formula	space group	case	measured	theory	calculated smallest direct gap [eV]
ordered Cd₀.₅Zn₀.₅SnO₃	No. 146	-	-	HSE06@PBE	2.725
wurtzite cadmium telluride	-	-	CdTe (P63mc): band gap = 1.47 eV (film, UV-Vis absorption)	vdW-DF-cx	0.729
potassium lanthanum scandium telluride K₂LaScTe₄	No. 12	same cell size and shape as K₂LaYTe₄	-	vdW-DF-cx	1.319
zinc-blende GaN	F-43m	+1.5% biaxial strain in the (001) plane, other dimensions held	unstrained GaN (zincblende, F-43m): band gap = 3.3 eV (0 K)	PBE	1.307